First-principles data

| Compound | Symmetry | Case | Theory | Result | observed |
|---|---|---|---|---|---|
| Cu2GeTe2 | P-3m1, #164 | - | r2SCAN | calculated band-gap energy 0.4 eV | - |
| Mg4B6O13 | I-43m | - | HSE06 | calculated band-gap energy 6.7 eV | - |
| HfSb | Cmcm, #63 | - | r2SCAN | RMS Fermi velocity vF,rms 2.86 10⁵ m/s | - |
| NiMg2Lu | Cmcm, #63 | - | r2SCAN | average 700–1350 nm optical absorption per particle volume for a small spherical nanoparticle in water 3.6 μm² per μm³; average 400–700 nm optical absorption per particle volume for a small spherical nanoparticle in water 16.5 μm² per μm³ | - |
| Cd4AuNaAs2 | R-3m, #166 | - | r2SCAN | net spin moment 0.0 μB/atom | - |
| PtSrSiN | P4/nmm, #129 | - | r2SCAN | crystal density 7.91 g/cm³; energy relative to competing phases 56 meV/atom; cohesive energy (E_coh) 5.39 eV atom⁻¹; D(EF) 0.19 per eV per atom | - |
| TiTeSe | P-3m1, #164 | - | r2SCAN, from the optical spectrum | ħω_p (Drude) 2.27 eV | - |
| InScAg2S4 | R-3m, #166 | - | r2SCAN+rVV10 | effective hole mass mh* along the direction of largest mass 0.76 m0; energy separation between the highest and second-highest valence bands at the VBM k-point 0.00 eV; smallest splitting between the lowest and next conduction bands near the conduction band minimum 0.78 eV; minimum energy spacing between the highest and second-highest valence bands near the band edge 0.00 eV; average effective mass of the heavier carrier 0.71 m0; contrast between electron and hole directions 2.4 | - |
| Zn2ScNbO6 | R3 | - | r2SCAN | static dielectric constant κ 30 | - |
| CsAuCl3 | P2/m | - | rev-vdW-DF2 | crystal density 4.83 g/cm³; energy relative to competing phases 55 meV/atom; D(EF) 0.10 per eV per atom | - |
| YbTe | Fm-3m | - | PBEsol, quasi-harmonic to first order | mean linear CTE (300–1000 K, PBEsol) 15.5 ppm/K; αL (directional mean, 300 K, PBEsol) 15.5 ppm/K; PBEsol Grüneisen parameter γ at 300 K 1.46; thermal pressure coefficient αK_T at 300 K (PBEsol) 2.06 MPa/K | - |
| Tl4IBr3 | Im-3m | - | r2SCAN | electronic contribution to the dielectric constant 5.91 | - |
| CsC8 | P6/mmm, #191 | - | anisotropic Eliashberg theory in r2SCAN | r2SCAN superconducting critical temperature from the anisotropic Eliashberg equations 0.3 K | - |
| YCuSi | P63/mmc | - | r2SCAN | V/N 19 Å3/atom | volume 18.49 Å³/atom (diffraction) |
| NaH3SSe | Pmc21, #26 | - | rev-vdW-DF2 | calculated band-gap energy 2.8 eV | - |
| Ho3SbO3 | C2/m | temperature: 300 | r2SCAN | phonon thermal conductivity κph in the direction where it is highest, from the Boltzmann equation with r2SCAN at 300 K 3.10 W m-1 K-1; r2SCAN-BTE orientationally averaged lattice thermal conductivity at 300 K in the isotopically pure limit 2.27 W m-1 K-1; four-phonon contribution to the total scattering rate of heat-carrying phonons at 300 K (BTE, r2SCAN) 14 %; Λ at κ_cum/κL = 0.5 (r2SCAN phonon BTE, 300 K) 17.8 nm; κ_lat along the a axis at 300 K from the phonon Boltzmann equation in r2SCAN 1.93 W m-1 K-1; b-axis lattice thermal conductivity at 300 K from the Boltzmann transport equation with r2SCAN 3.10 W m-1 K-1 | - |